Calculated properties

At the HSE06 level, chalcopyrite BeGeP2 shows a theoretical direct gap Eg^dir of 1.92 eV and a bandgap calculated with spin–orbit coupling (SOC) of 1.58 eV.
At the HSE06 level, rhombohedral Sc3InO6 (#148) shows a theoretical direct gap Eg^dir of 5.84 eV.
According to HSE06, triclinic Cs2Li2SnO4 (#2) has a theoretical direct gap Eg^dir of 4.36 eV, a bandgap calculated with spin–orbit coupling (SOC) of 4.33 eV, a mass density of 4.64 g/cm³ and an energy above the convex hull of competing phases of 7 meV per atom.
According to HSE06, orthorhombic Ca2PO3N (#62) has a theoretical direct gap Eg^dir of 5.48 eV.
At the HSE06 level, tetragonal ZnGa2SnP4 (#82) shows a theoretical direct gap Eg^dir of 1.89 eV and a bandgap calculated with spin–orbit coupling (SOC) of 1.76 eV.
According to HSE06, alpha-titanium nitride bromide (#59) has a theoretical direct gap Eg^dir of 1.57 eV and a bandgap calculated with spin–orbit coupling (SOC) of 1.57 eV.
According to HSE06, Cs2SnSb2 (Ibam) has a theoretical direct gap Eg^dir of 1.42 eV.
According to HSE06, hexagonal TaOCl3 (#176) has a theoretical direct gap Eg^dir of 4.43 eV.
At the HSE06 level, orthorhombic TiGeO4 (#65) shows a theoretical direct gap Eg^dir of 2.91 eV and a bandgap calculated with spin–orbit coupling (SOC) of 2.91 eV.
At the HSE06 level, orthorhombic InSbSe (#62) shows a theoretical direct gap Eg^dir of 1.43 eV.
At the HSE06 level, orthorhombic Lu3TaO7 (#20) shows a theoretical direct gap Eg^dir of 5.20 eV.
According to HSE06, Tl2Hg2ZnS4 (Ibam) has a theoretical direct gap Eg^dir of 1.69 eV.
At the r2SCAN+rVV10 level, monoclinic BaPtP2O7 (#12) shows a theoretical direct gap Eg^dir of 2.62 eV.
At the r2SCAN+rVV10 level, orthorhombic ZnAlAsSe (#25) shows a theoretical direct gap Eg^dir of 1.25 eV.
According to HSE06, Na4WO5 (P-1) has a theoretical direct gap Eg^dir of 5.06 eV.
At the HSE06 level, rhombohedral YBiO3 (#148) shows a theoretical direct gap Eg^dir of 4.95 eV, a bandgap calculated with spin–orbit coupling (SOC) of 4.34 eV, a mass density of 6.07 g/cm³ and an energy above the convex hull of competing phases of 100 meV per atom. In the lab, YBiO3 (defective fluorite-type cubic, Fm-3m) shows a smallest direct gap of 3.6 eV (film, spectroscopic ellipsometry and optical transmission).
According to HSE06, cubic Dy3LuO6 (#206) (remark: 4f levels left out) has a theoretical direct gap Eg^dir of 5.34 eV and a bandgap calculated with spin–orbit coupling (SOC) of 5.27 eV.
According to r2SCAN+U, orthorhombic Sr(VO)2(PO4)2 (#43) has a theoretical direct gap Eg^dir of 1.65 eV and a bandgap calculated with spin–orbit coupling (SOC) of 1.64 eV.
According to HSE06, TeS2O8 (C2) has a theoretical direct gap Eg^dir of 5.00 eV and a bandgap calculated with spin–orbit coupling (SOC) of 4.92 eV.
According to HSE06, C5A3 (pentacalcium trialuminate) has a theoretical direct gap Eg^dir of 6.00 eV.
At the r2SCAN+U level, LaCr3O6 (Pnma) shows a theoretical direct gap Eg^dir of 2.68 eV.
At the HSE06 level, rhombohedral BaZnSnWO6 (#160) shows a theoretical direct gap Eg^dir of 3.59 eV.
According to r2SCAN+rVV10, HfSnS3 (Pnma) has a theoretical direct gap Eg^dir of 1.26 eV.
According to HSE06, α-carbon tetrafluoride (#15) has a theoretical direct gap Eg^dir of 11.76 eV.